DFT results

r2SCAN run on Ba2AlTaO6 [Fm-3m], neutral Ta-on-Al antisite, 40-atom cell (remark: doubtful: the moment doesn't fit the electron count, so bands are partly filled on this k-mesh) finished: net μ_spin per cell = 1.333 Bohr magnetons, maximum local spin moment = 0.301 Bohr magnetons
PBEsol run on orthorhombic tantalum dioxyfluoride (TaO2F) [Imma], titanium on the tantalum site, site fraction 1/8 finished: computed max. energy gap near EF = 2.422 eV, computed electronic gap between occupied and empty levels = 0.000 eV [experiment: undoped TaO2F (Pm-3m): optical gap = 4.1 eV (powder, diffuse reflectance)]
r2SCAN run on hexagonal rubidium manganese bromide (RbMnBr3) [P63/mmc] (remark: not the ground state) finished: ΔHf = -1.69 eV/atom
r2SCAN run on θ-tantalum mononitride, arsenic on the nitrogen site, site fraction 1/18 finished: N(E) within ~0.4 eV of EF = 0.044 states/eV per atom
HSE06 run on monoclinic Ba3 Bi4 Sc2 [C2/m], neutral antisite scandium on the bismuth sublattice (3-fold site), 27 atoms/cell finished: computed max. energy gap near EF = 0.609 eV, computed electronic gap between occupied and empty levels = 0.609 eV, net μ_spin per cell = 4 Bohr magnetons, maximum local spin moment = 0.893 Bohr magnetons
PBEsol run on F2 Tl1 V1, (11-20) slab, film thickness ~10 Å, plane indexed on the ordered lattice, In replacing the outermost Tl atoms finished: mean distance to the closest neighbouring atom = 2.301 Å, height difference Δz between the highest and lowest atoms = 7.981 Å, substituent–host nearest-neighbor distance in the film = 3.148 Å
r2SCAN run on orthorhombic Ag1 Ga2 La1 Rh1 [Cmme], copper on the silver site, site fraction 1/6 finished: N(E) within ~0.4 eV of EF = 0.493 states/eV per atom
PBEsol run on LaZnNiGe2 [I-4m2] finished: ΔHf = -0.65 eV/atom
LDA run on tetragonal ordered InSb0.5P0.5 [P-4m2] finished: incompressibility = 56 GPa
HSE06 run on triclinic Al2 As2 Ga2 P1 Sb1 [P1] finished: average nearest-neighbor distance around Al (CN = 4) = 2.487 Å
PBEsol run on tetragonal Mg1 Sc1 Zr1 [I4mm] (remark: without LO-TO splitting) finished: ω_max(Γ) = 237 cm⁻¹
HSE06 run on As4 Nb5 Pd4, (110) slab, ~7 Å thick, outermost Pd replaced by Pt finished: work function Φ = 4.50 eV
r2SCAN run on ScRu6P4 [P-6m2], neutral H interstitial, 33-atom cell finished: largest host-atom relaxation distance = 0.261 Å
PBEsol run on monoclinic As1 Nb3 P5 Ta3 [Cm], neutral missing phosphorus atom (next to 2 Nb and 4 Ta), 36 atoms/cell finished: computed electronic gap between occupied and empty levels = 0.000 eV
r2SCAN run on cubic Cu4 Nb1 Pt1 [F-43m] finished: a-axis length = 6.756 Å
PET-MAD-S 1.6 (machine-learned potential) run on trigonal Ag1 Cu2 [P-3m1] finished: ΔHf = 0.12 eV/atom
HSE06 run on orthorhombic Cd4 Hg1 Mg1 Te8 Zn2 [Imm2] finished: ρ = 5.665 g/cm^3, mean distance to the closest neighbouring atom = 2.745 Å, a-axis length = 9.092 Å, unit-cell edge length b = 9.119 Å, lattice constant c = 12.91 Å, average nearest-neighbor distance around Hg (CN = 4) = 2.822 Å
PBEsol run on monoclinic ordered Cd0.25Zn0.75O [P21], fluorine on the oxygen site (site 1 of 4), site fraction 1/16 finished: computed max. energy gap near EF = 0.285 eV, computed electronic gap between occupied and empty levels = 0.000 eV [experiment: Cd0.25Zn0.75O (alloy, P63mc): band gap = 2.46 eV (film, near-band-edge luminescence)]
r2SCAN run on tetragonal La2 Mg1 Rh4 Si3 [P-4m2], neutral missing silicon atom (5-fold site), 30 atoms/cell finished: N(E) within ~0.4 eV of EF = 0.512 states/eV per atom
optB88-vdW run on orthorhombic copper germanate [Pmma] (remark: not the ground state; doubtful) finished: maximum local spin moment = 0.074 Bohr magnetons
TASK run on Mg2ZrO4 [C2/m], neutral Zr vacancy, 42-atom cell finished: net μ_spin per cell = 4 Bohr magnetons, maximum local spin moment = 0.724 Bohr magnetons
SG4 run on Nb6NiCu [I4/mmm], neutral Ni vacancy, 32-atom cell finished: N(E) within ~0.4 eV of EF = 0.998 states/eV per atom
PBEsol run on rhombohedral ordered Mg0.2Cd0.8Te(11-20) surface [R3m], 9.2 Å thick film finished: computed direct gap Eg,dir = 1.614 eV
PBEsol run on tetragonal Au1 Ru1 Ta1 [I4mm] (remark: without LO-TO splitting) finished: ω_max(Γ) = 211 cm⁻¹
HSE03 run on tetragonal Bi1 Cu2 O4 [I41/a] finished: maximum local spin moment = 0.480 Bohr magnetons
r2SCAN+SOC run on tetragonal Bi2 S1 Sc2 Sr2 [I4/mmm], neutral missing sulfur atom, 35 atoms/cell finished: N(E) within ~0.4 eV of EF = 0.912 states/eV per atom
r2SCAN+D3(BJ) run on monoclinic Hf3 Se6 Te2 V1 [Pm], 2D form, 1 ML finished: ΔHf = -1.11 eV/atom
r2SCAN run on NiAs-type titanium(II) sulfide, magnesium on the titanium site, site fraction 1/18 finished: N(E) within ~0.4 eV of EF = 0.645 states/eV per atom
optB86b-vdW run on SrZnCl4 [I41/a], (001) surface, 14.3 Å film finished: electron affinity = 3.38 eV
rVV10 run on monoclinic F6 In1 Rh1 [C2/m] finished: ΔHf = -2.06 eV/atom
PBEsol run on tetragonal Al4 Fe5 Si1 [P4/mmm] (remark: doubtful) finished: N(E) within ~0.4 eV of EF = 1.019 states/eV per atom, DOS spin polarization near EF = -45.93 %
r2SCANh run on La4H8BrCl3 [Pm] (remark: doubtful: it includes the strain energy of another functional's geometry) finished: mixing energy relative to LaH2Br and LaH2Cl in the R-3m structure = 0.345 meV/atom